Simulation summary

[r²SCAN] BaSb2O6 (P63/mcm): average volume per atom = 15.8 A^3/atom [experimental value: BaSb2O6 (P-31m): volume 15.59 Å³/atom (294 K, diffraction)]
[HSE] monoclinic BaBeSi₂O₆ (Cc): calculated smallest direct band-gap energy E_g,dir = 4.97 eV
[GGA-PBE] stannite-type copper cobalt germanium sulfide: magnetization M = 0.00 μ_B/atom
[r²SCAN] hexagonal UAuSi (P6̄m2): density = 12.04 g/cm3, energy relative to competing phases = -22 meV atom⁻¹, cohesive energy (E_coh) = 5.01 eV per atom, density of states at the Fermi level = 0.75 per eV per atom
[r2SCAN+U] monoclinic CdFeOCl₃ (P2/m): ΔE_f = -1.28 eV per atom
[r²SCAN] orthorhombic CsUTaO₆ (Imma): average volume per atom = 17.5 A^3/atom
[r²SCAN] orthorhombic CuVS₃ (Pnma): density = 3.88 g/cm3, energy relative to competing phases = 81 meV atom⁻¹, cohesive energy (E_coh) = 4.21 eV per atom
[GGA-PBEsol] tetragonal RuAl₂ (I4/mmm): ΔE_f = -0.66 eV per atom